First-principles data

compound; experimental value; functional; calculated band gap [eV]
valentinite (Sb2O3); band gap 3.32 eV (powder, UV-Vis diffuse reflectance); DFT (PBEsol); 1.84